r2SCAN meta-GGA gives Nb2Ta2AlGa (P-3m1) (2 + 2 superlattice) a density of states within about 0.4 eV of the Fermi energy of 0.672 states/eV per atom. HSE06+D3(BJ) gives rhombohedral NbMoS₄ (R3m) (2:2 superlattice) a density of states within about 0.4 eV of the Fermi energy of 0.300 states/eV per atom. rev-vdW-DF2 gives a 2D sheet of HfBiTe (180°-twisted bilayer, Te-on-Bi stacking) a calculated energy band gap of 0.0 eV. EAM (force field) gives orthorhombic Mo₂Pd₃Au₃ (Pmmn) (2:2 superlattice) a G_Hill of 30.98 GPa, an aggregate Young's modulus Y (VRH) of 87.11 GPa, a ν_VRH of 0.406, a longitudinal acoustic velocity (polycrystalline average) of 3.745 km s⁻¹, a transverse elastic wave velocity in the polycrystal of 1.491 km s⁻¹ and a Debye temperature (elastic) of 197.9 K. r²SCAN+D3(BJ) predicts that PdTe2 (P-3m1) has an atomic volume of 24 Å³ per atom. When it is measured, the volume is 23.90 Å³/atom (113 K, diffraction). r2SCAN meta-GGA predicts that tetragonal Ca₂Sn₂AsP (P4mm) has a density of states within about 0.4 eV of the Fermi energy of 0.218 states/eV per atom, a G_Hill of 29.48 GPa, an aggregate Young's modulus Y (VRH) of 73.68 GPa, a c11 of 84.34 GPa, a c12 of 51.38 GPa and a c13 of 16.56 GPa. rMS-RPBEl predicts that Ba2CaIn2Sb4 (C2/m) has a calculated energy band gap of 0.0 eV. SCAN gives monoclinic K₂InGaS₄ (C2) (1:1 superlattice) a calculated energy band gap of 3.1 eV. EAM (force field) predicts that orthorhombic Ti₄Ni₃Pt₃ (Amm2) (1:1 superlattice) has an incompressibility of 158 GPa. DFT (PBEsol) gives trigonal SrCaAg₂As₂ (P-3m1) a c44 of 29.84 GPa, a ν_VRH of 0.259, a longitudinal acoustic velocity (polycrystalline average) of 4.182 km s⁻¹, a transverse elastic wave velocity in the polycrystal of 2.385 km s⁻¹ and a Debye temperature (elastic) of 278.0 K. r²SCAN+rVV10 gives orthorhombic Ge₂AsP (Amm2) (1:1 superlattice) a calculated energy band gap of 0.0 eV. DFT-LDA predicts that chalcopyrite MgGeAs₂ (remark: doubtful: it includes the strain energy of another functional's geometry) has an enthalpy of formation of -0.2 eV/atom. HSE06 hybrid DFT gives LaYAl2O6 (P4/mmm) (1 + 1 superlattice) (remark: doubtful) a hole effective mass (harmonic mean over directions) of 0.810 m0. MACE-MPA-0 (machine-learned potential) gives Ti6InSn (P21/m) (2 + 2 superlattice) an enthalpy of formation of -0.2 eV/atom. HSEsol gives orthorhombic Ag₄InGa (Amm2) (1:1 superlattice) a density of states within about 0.4 eV of the Fermi energy of 0.237 states/eV per atom. HSE06 hybrid DFT predicts that NaAgCdSeS (P3m1) (2 + 2 superlattice) has an enthalpy of formation of -0.7 eV/atom. DFT (PBEsol) predicts that rock-salt SnSe (Fm-3m) has an a of 5.951 angstrom, a D_calc of 6.229 g/cm³, a mean nearest-neighbor separation of 2.976 angstrom and an average nearest-neighbor distance around Sn (CN = 6) of 2.976 angstrom. Experimentally, it has a = 6.02 Å (halite, 298 K). Experimentally, SnSe (orthorhombic distorted rock salt, Pnma) has a density of 6.18 g/cm³ (300 K). r2SCAN meta-GGA predicts that tetragonal CrCo₂Ru (I-4m2) has a density of states within about 0.4 eV of the Fermi energy of 1.282 states/eV per atom. r2SCAN meta-GGA predicts that Mn2C (I4/mcm) has a near-E_F spin polarization of 35.03 % and a largest single-site spin moment (m_max) of 1.746 μB. DFT-LDA gives Hg5ZnSeSTe4 (P3m1) (2 + 2 superlattice) a calculated energy band gap of 0.0 eV. HSE06 hybrid DFT predicts that orthorhombic Pt₃Rh₃Mg₄In₂ (Pmma) (2:2 superlattice) has an enthalpy of formation of -0.8 eV/atom. r2SCAN meta-GGA predicts that L11 PtCu (R-3m) has an enthalpy of formation of -0.2 eV/atom. MEAM (force field) predicts that orthorhombic Mn₄FeCoNi₂ (Pmmm) (1:1 superlattice) has a G_Hill of 56.63 GPa, an aggregate Young's modulus Y (VRH) of 152.1 GPa, a ν_VRH of 0.342, a longitudinal acoustic velocity (polycrystalline average) of 5.440 km s⁻¹, a transverse elastic wave velocity in the polycrystal of 2.663 km s⁻¹ and a Debye temperature (elastic) of 391.8 K. DFT-LDA gives rhombohedral Mg₂ScN (R-3m) a calculated energy band gap of 0.0 eV. SCAN predicts that trigonal CaMg₂Se₃ (P-3m1) has a hole effective mass (harmonic mean over directions) of 0.437 m0. PBEsol+D3 gives a 2D sheet of CdBr₂ (bilayer, parallel stacking, Br above subsurface Br) a CBM depth below vacuum of 4.4 eV. DFT (PBEsol) predicts that tetragonal B₂AsP (P-4m2) (1:1 superlattice) has an atomic volume of 13 Å³ per atom. r2SCAN meta-GGA predicts that zinc-blende CdSe (F-43m) has an incompressibility of 52 GPa. Measurements on CdSe (P63mc) find a bulk modulus of 53 GPa. HSE06 hybrid DFT gives tetragonal TiGeO₄ (I4₁/amd) a calculated energy band gap of 4.4 eV. MACE-MPA-0 (machine-learned potential) predicts that hexagonal TiNiIn (P6₃/mmc) has an incompressibility of 126 GPa. HSE06 hybrid DFT predicts that tetragonal Na₂SrCaSb₂ (P-4m2) (1:1 superlattice) (remark: doubtful) has a hole effective mass (harmonic mean over directions) of 2.694 m0. DFT (PBEsol) gives HfTiTe3 (P21/m) a density of states within about 0.4 eV of the Fermi energy of 0.680 states/eV per atom.